Calculated properties

In experiments on unstrained LiTiS2 (P-3m1), the volume is 16.03 Å³/atom (diffraction).
Q: What does GGA-PBEsol give for 1T-LiTiS2 (P-3m1) (+1.6% biaxial strain in the (11-20) plane)?
A: The mean atomic volume is 15.6 Å^3/atom.

In the lab, La2O3 (Ia-3) at ambient pressure shows a volume of 18.62 Å³/atom (diffraction).
Task: estimate the GGA-PBEsol result for hexagonal La$_{2}$O$_{3}$ (P$\bar{3}$m1, No. 164) (P = 4 GPa).
Answer: mean atomic volume 15.5 Å^3/atom